Simulation summary

As measured, unstrained MgZn (phase not stated) has a band gap of 0 eV (metallic, no gap). At the AM05 level, MgZn in No. 221 (lattice parameters set to AgZn values) shows a calculated bandgap of 0.0 eV.

According to DFT-PBEsol, BaAg2ZrTe4 in No. 35 (uniaxial [100] strain of +3%) has a strain-induced change in total energy of 1.927 meV/atom and a tension-positive uniaxial stress of 0.624 GPa.

According to PBE+D3(BJ), MoReSe4 in No. 187 has an average DOS within approximately ±0.2 eV of the Fermi level of 0.552 states/eV per atom.

At the DFT-PBE level, LiAgTa2O6 in No. 146 shows a calculated bandgap of 2.4 eV.

At the SCAN level, cubic double perovskite Ba2CaMoO6 (biaxial ε∥ = +3%, (001) plane) shows a calculated bandgap of 2.3 eV.

At the DFT-PBE level, Pb3Si5 in No. 38 (remark: doubtful: it includes the strain energy of another functional's geometry) shows a heat of formation of 0.4 eV/atom.

At the DFT-r2SCAN level, a 2D sheet of LiTa2S4 shows a work function Φ of 5.9 eV.

According to r2SCAN+rVV10, Be3MgO4 in Amm2 has a calculated bandgap of 5.9 eV.

At the DFT-PBE level, MnMo in Pm-3m shows a volume of 13 Å3/atom.

Experimentally, Sn (Fd-3m) has a volume of 34.19 Å³/atom (diffraction). According to r2SCAN+rVV10, alpha-elemental tin has a volume of 35 Å3/atom.

At the RPBE level, B1 lithium chloride (P = 4.5 GPa) shows an average electron effective mass of 0.43 m_e.

Measurements on Y2O3 (Ia-3) find a formation enthalpy of -1907 kJ/mol (298 K). According to DFT-PBEsol, A-type Y2O3 in P-3m1 has a heat of formation of -3.6 eV/atom.

At the DFT-PBE level, a 2D sheet of Sn2VSe6 shows an average nearest-neighbor distance of 2.605 Å, a thickness between the outermost atoms of 3.293 Å, an a of 3.666 Å, a b of 20.02 Å and an average distance from the Sn site to its 6 nearest neighbors of 2.735 Å.

According to DFT-r2SCAN, RbAgF3 in I4/mcm has an average DOS within approximately ±0.2 eV of the Fermi level of 0.226 states/eV per atom.

At the DFT-PBE level, Ba2ZrVS6 in No. 164 ((11-20) biaxial strain, ε∥ = +1.5%, ε⊥ = 0) shows a total magnetic moment per atom of 0.1 μB/atom.

At the HSE03 level, KAlF4 (potassium aluminium tetrafluoride) in No. 119 shows a calculated direct band gap of 8.307 eV.

According to PET-OMAD-S+D3(BJ) (machine-learned potential), Zn3SeTe2 in No. 156 has a lowest Γ-point phonon frequency excluding acoustic modes (imaginary reported as negative) of 26.06 1/cm.

At the MEAM (force field) level, rock-salt TiN in Fm-3m (+2% uniaxial strain along [001]) (remark: without LO-TO splitting) shows a highest optical phonon frequency at Γ of 562 1/cm.

According to DFT (LDA), a 2D sheet of BiInBr6 (in-plane εxx = εyy = +4.8%) has a strain-induced change in total energy of 13.66 meV/atom and an average in-plane stress (tensile positive) of 0.824 N/m.

At the DFT-PBEsol level, LiSrGaP2 in No. 119 (uniaxial [110] strain of -1%) shows a volume of 19 Å3/atom.

At the PBEsol+D3(BJ) level, CsLiSnN2 in No. 115 (biaxial ε∥ = -0.5%, (001) plane) shows a hole eff. mass (directional harmonic avg.) of 1.426 m_e, a strain-induced change in total energy of 0.397 meV/atom and a mean biaxial stress (tension positive) of -0.714 GPa.

At the DFT-PBEsol level, Ba2TiSnO6 in No. 123 shows a calculated bandgap of 2.5 eV.

According to PBEsol+D3(BJ), HgInAlTe4 in I-4 (remark: doubtful: it includes the strain energy of another functional's geometry) has a heat of formation of -0.2 eV/atom.

According to RPBE, HfZr in No. 65 (P = 3 GPa) has a volume of 22 Å3/atom.